DFT results

| Formula | Symmetry | Case | Method | Remark | Theoretical Eg [eV] | lab value |
|---|---|---|---|---|---|---|
| Ge₂InS₅Sb | P3m1 | - | HSE06 hybrid DFT | doubtful: the gap is so narrow that the bands may be crossed or inverted | 0.14 | - |
| Ba2OBr2 | Cmmm | - | HSE06@PBE | - | 4.48 | - |
| ordered BaZr₀.₅Ti₀.₅O₃ | P4/mmm | under an applied pressure of 8 GPa | PW91 | - | 1.86 | BaZr0.5Ti0.5O3 (alloy, Pm-3m) at ambient pressure: band gap 3.3 eV (diffuse reflectance) |
| AgI₂In | - | two-dimensional structure, uniaxial strain εxx = +0.8%, x ∥ shortest lattice vector | HSE06@PBE | - | 2.78 | - |
| C₆Si₅Sn | Cm | uniaxial ε_[001] = +1.5%, ε⊥ = 0 | GFN1-xTB (tight binding) | - | 2.53 | - |
| Ga2AlPAs2 | C2 | +1.5% biaxial strain in the (001) plane | HSE06@PBE | - | 1.87 | - |
| Cd4SSeTe2 | Pm | +1% uniaxial strain along [010] | DFT (PBEsol) | doubtful: the gap is so narrow that the bands may be crossed or inverted | 0.02 | - |
| BiLiO₆Zr₂ | R3 | - | r2SCAN meta-GGA | - | 3.51 | - |
| Sr2NCl | R-3m | - | DFT (PBEsol) | - | 1.77 | - |
| Ga6N5P | Cm | - | DFT-LDA | - | 0.00 | - |
| wurtzite HgTe | P63mc | - | HSE03 | - | 0.00 | HgTe (zincblende, F-43m): band gap 0.0 eV (298 K, zero-gap, direct) |
| I₂LuO₂Sc | P4mm | - | DFT-LDA | - | 1.96 | - |
| InNaS | P4/mmm | - | DFT (PBEsol) | - | 0.00 | - |
| B₃In₄P₇ | Cm | - | HSE06 hybrid DFT | doubtful: the step to a band edge, which was taken from another method's bands, may not hold here | 0.86 | - |
| CuRh | P6̄m2 | +1% equibiaxial strain in (0001) | revPBE | - | 0.00 | - |
| HfSSe | P2/m | +0.5% uniaxial strain along [001] | GW (G0W0 from LDA) | - | 0.93 | - |